DFT results

With AM05, we obtain for rock-salt VC (Fm-3m) a bulk modulus B of 325 GPa.
With PET-OMAD-S+D3(BJ) (machine-learned potential), we obtain for PbSi5C6 (Cm) a bulk modulus B of 196 GPa.
With PET-OMat-S (machine-learned potential), we obtain for CoPdGe (P4/nmm) a bulk modulus B of 157 GPa.
Calculations on NiCu2Al3 (P4/mmm) with PET-OMat-S (machine-learned potential) yield a bulk modulus B of 132 GPa.
With PET-OMat-S (machine-learned potential), we obtain for Li2IBr (P4/mmm) a bulk modulus B of 21 GPa.
As measured, SiO2 (amorphous, vitreous silica) has a bulk modulus of 37.4 GPa (298 K). Calculations on seifertite (SiO2) (Pbcn) with DFT-PBEsol yield a bulk modulus B of 309 GPa.
Calculations on Cs2Se3 (Cmc2_1) with DFT (r2SCAN) yield a bulk modulus B of 12 GPa.
Calculations on AuYSe2 (P3m1) with SevenNet-0 (machine-learned potential) (remark: doubtful: it relaxed to a cell whose proportions differ from the given one's by over 8%) yield a bulk modulus B of 23 GPa.
With PET-OMat-S (machine-learned potential), we obtain for TlGeI3 (P2_1/m) a bulk modulus B of 8 GPa.
With r2SCAN+D4, we obtain for MgHgO2 (P3m1) (remark: doubtful: the result may have an error that comes from the set-up or the analysis) a bulk modulus B of 192 GPa.
With GFN1-xTB (tight binding), we obtain for ordered Sn0.25Ge0.375Si0.375 (Cm) a bulk modulus B of 68 GPa.
Calculations on PbSn4Se5 (I4/mmm) with DFT-PBEsol yield a bulk modulus B of 56 GPa.
Calculations on PdNiGeSi (Pm) with DFT-PBEsol yield a bulk modulus B of 162 GPa.
When Ru (hcp, P63/mmc) is measured, the bulk modulus is 320.8 GPa. With DFT-PBEsol, we obtain for Ru (Fm-3m) a bulk modulus B of 348 GPa.
Calculations on MgSnN2 (P3m1) (in the unit cell of MgGeN2) with PET-MAD-S 1.6 (machine-learned potential) yield a bulk modulus B of 242 GPa.
With SevenNet-0 (machine-learned potential), we obtain for HgMg7S6Te2 (P3m1) a bulk modulus B of 45 GPa.
In experiments on Fe0.8Ni0.2 (alloy, ε (hcp), P63/mmc), the bulk modulus is 171.8 GPa (high-pressure phase, extrapolated to zero pressure, diamond-anvil XRD). With PET-OMat-S (machine-learned potential), we obtain for Fe4Ni (Fmmm) a bulk modulus B of 151 GPa.
Calculations on RbCdScN2 (P-4m2) with MACE-MPA-0 (machine-learned potential) yield a bulk modulus B of 43 GPa.
With optB88-vdW, we obtain for TaSi (Fm-3m) a bulk modulus B of 159 GPa.
With PBE+U, we obtain for MgFeF4 (Cmmm) a bulk modulus B of 96 GPa.
Experiment gives Se (P3221) a bulk modulus of 9.1 GPa (hexagonal, 298 K). Calculations on trigonal Se (P3221) with DFT-PBEsol yield a bulk modulus B of 29 GPa.
With PET-OMat-S (machine-learned potential), we obtain for SmScIr4 (F-43m) a bulk modulus B of 198 GPa.
Calculations on Al5InAsSb5 (Cm) with PET-OMAD-S (machine-learned potential) yield a bulk modulus B of 51 GPa.
Calculations on NbRu2Co3 (P3m1) with MACE-MPA-0 (machine-learned potential) yield a bulk modulus B of 204 GPa.
With MACE-MPA-0 (machine-learned potential), we obtain for SnPb3Se2Te2 (C2/m) a bulk modulus B of 40 GPa.
As measured, S (amorphous, glassy) has a bulk modulus of 7.9 GPa (273 K). With PET-OMat-S (machine-learned potential), we obtain for S (P3_121) a bulk modulus B of 6 GPa.
Calculations on Na2HgCl3 (P-3m1) with PET-OMAD-S (machine-learned potential) yield a bulk modulus B of 29 GPa.
With MACE-MPA-0 (machine-learned potential), we obtain for CuNi4GaSe8 (F-43m) a bulk modulus B of 73 GPa.
Calculations on Sn2PbSi (P3m1) with PET-MAD-S 1.6 (machine-learned potential) yield a bulk modulus B of 43 GPa.
In the lab, Ti (hcp alpha phase, P63/mmc) shows a bulk modulus of 114 GPa (compression experiment). Calculations on Ti (Fm-3m) with GFN1-xTB (tight binding) yield a bulk modulus B of 155 GPa.
In experiments on Si (Fd-3m), the bulk modulus is 99 GPa (experimental reference value). Calculations on lonsdaleite Si with DFT-PBEsol yield a bulk modulus B of 94 GPa.
In experiments on SiC (phase not stated), the bulk modulus is 213.1 GPa (ceramic, hot-pressed, sample density 3.177 g/cm3, ultrasonic). Calculations on SiC (P3m1) with Tersoff (force field) yield a bulk modulus B of 224 GPa.